Simulation summary

Crystal & Symmetry & System & measured & Method & Remark & Result \\
\hline
Zr2N2S & P-3m1 & - & volume 14.43 Å³/atom (diffraction) & PET-OMAD-S (machine-learned potential) & - & V/N 14.2 Å3/atom \\
Ga2S2Te & I41md & Ge substituting for S, 1 in 16 & - & r²SCAN & - & lattice constant c 10.41 angstrom; average distance from the dopant site to its 3 nearest neighbors 2.393 angstrom; change in cell volume per atom 2.792 % \\
HfGe2Si3N8 & C2/m & neutral Ge antisite on the Si site (GeSi) (4-fold site), 56-atom cell, from the pure elements & - & optB88-vdW & doubtful: it includes the strain energy of another functional's geometry & defect formation energy 2.14 eV \\
GaZnCu6 & P-6m2 & Li-for-Ga substitution (LiGa), 1 in 6 & - & r²SCAN & - & substitutional energy 0.41 eV \\
Ge7Si4C & Cm & neutral vacancy on the Ge sublattice (VGe) (site 6 of 7), 36-atom cell & - & r²SCAN & - & near-Fermi-level density of states (DOS, window half-width ≈ 0.4 eV) 0.192 states/eV per atom \\
CuLa3 & Imm2 & (100) surface, 9.0 Å film & - & WC & - & work function 2.14 eV \\
Y3GeTe2 & C2/m & I substituting for Te (site 1 of 3), 1 in 12 & - & r²SCAN & - & near-Fermi-level density of states (DOS, window half-width ≈ 0.4 eV) 0.345 states/eV per atom \\
GeSiN2O & Pc & Se-for-O substitution (SeO) (next to 1 Ge and 1 Si), 1 in 8 & - & MS-B86bl & doubtful: it includes the strain energy of another functional's geometry & substitutional energy 4.83 eV \\
CoRuCaSi2 & I-4m2 & neutral Co self-interstitial (Co_i), 25-atom cell & - & GGA-PBEsol & - & near-Fermi-level density of states (DOS, window half-width ≈ 0.4 eV) 0.544 states/eV per atom \\
CdCrO6I & P312 & neutral Cr self-interstitial (Cr_i), 27-atom cell, from the pure elements & - & r2SCAN+rVV10 & not the ground state & defect formation energy -1.42 eV \\
AgYBaS2Se & Cmcm & Br-for-Se substitution (BrSe), 1 in 6 & - & vdW-DF2 & doubtful: it includes the strain energy of another functional's geometry & substitutional energy 0.78 eV \\
MoNaCl6 & R-3 & neutral vacancy on the Na sublattice (VNa), 32-atom cell & - & HSE & - & total magnetization of the cell 3 μB; highest spin magnetic moment among all atomic sites 0.845 μB \\
TaWMoP3 & Pmm2 & neutral Ta interstitial, 48-atom cell, from the pure elements & - & SevenNet-l3i5 (machine-learned potential) & - & defect formation energy 3.64 eV \\
ordered PbS0.5Te0.5 & P-1 & neutral vacancy on the S sublattice (VS), 32-atom cell & - & r²SCAN & - & avg. 1NN radial relaxation around the defect (+ outward, − inward) 0.045 angstrom; maximum atomic displacement in the host lattice 0.277 angstrom \\
MoTaB & Cmcm & (001) surface, 7.9 Å film & - & r2SCAN+rVV10+SOC & - & E_surf 4.04 J/m^2 \\
AuPtTi6 & Pm-3 & Cu-for-Au substitution (CuAu), 1 in 4 & - & r²SCAN & - & near-Fermi-level density of states (DOS, window half-width ≈ 0.4 eV) 1.118 states/eV per atom \\
ZnMg2O3 & Cmmm & neutral vacancy on the Mg sublattice (VMg) (site 3 of 3), 48-atom cell & - & DD-RSH-CAM & doubtful & theoretical largest energy gap near the Fermi level 4.099 eV; total magnetization of the cell 2 μB \\
Pt2CuAl2 & P4/mbm & neutral Al vacancy, 30-atom cell & - & r2SCAN+rVV10 & - & near-Fermi-level density of states (DOS, window half-width ≈ 0.4 eV) 0.243 states/eV per atom \\
Ba2RuO2Se2 & C2/m & (010) surface, 4.0 Å film & - & r²SCAN & - & CBM depth below vacuum 3.10 eV \\
chalcopyrite cadmium tin phosphide & - & Ag-for-Sn substitution (AgSn), 1 in 8 & - & GGA-PBEsol & doubtful & substitutional energy 2.24 eV \\
NbCa2N3 & C2/c & (001) surface, 10.5 Å film & - & GGA-PBEsol & - & CBM depth below vacuum 1.94 eV \\
GaIr2Ca2Si & P4mm & neutral Si antisite on the Ga site (SiGa), 24-atom cell, from the pure elements & - & r²SCAN & - & defect formation energy -0.52 eV \\
NbAlCN & P3m1 & O-for-C substitution (OC), 1 in 9 & - & HSE & - & substitutional energy -4.34 eV \\
Au9CuIn2 & P4/mmm & Hg substituting for Au (site 3 of 4), 1 in 18 & - & rMS-RPBEl & doubtful: it includes the strain energy of another functional's geometry & substitutional energy 0.57 eV \\
Rh2O3(II)-type gallium oxide & - & (010) surface, 7.5 Å film & - & TM & doubtful: it includes the strain energy of another functional's geometry & E_surf 1.78 J/m^2 \\
HfCa2O4 & Pbam & - & - & GW (G0W0@r2SCAN) & - & theoretical band gap 5.90 eV \\
VPO5 & P4/nmm & sheet, 2 layers & - & LDA & - & IP 7.81 eV \\
ordered In0.8Al0.2As0.6Sb0.4 & P1 & Hf-for-In substitution (HfIn) (site 2 of 4), 1 in 12 & - & HSEsol & doubtful & total magnetization of the cell 0.000 μB; highest spin magnetic moment among all atomic sites 0.000 μB \\
NiSn2F6 & P-3 & (10-10) surface, 15.2 Å film & - & PBEsol+U & - & net spin moment 0.22 μB/atom \\
Pt4Co3WMo & Cm & - & - & LDA & doubtful: it includes the strain energy of another functional's geometry & formation energy from the elements -0.21 eV/atom \\
WV2 & P-3m1 & (10-10) surface, 14.7 Å film & - & v2-sregTM & - & work function 4.03 eV \\
MgPb2SnTe4 & P2/m & neutral Mg vacancy, 32-atom cell, from the pure elements & - & r2SCAN+SOC & doubtful: it includes the strain energy of another functional's geometry & defect formation energy 1.98 eV \\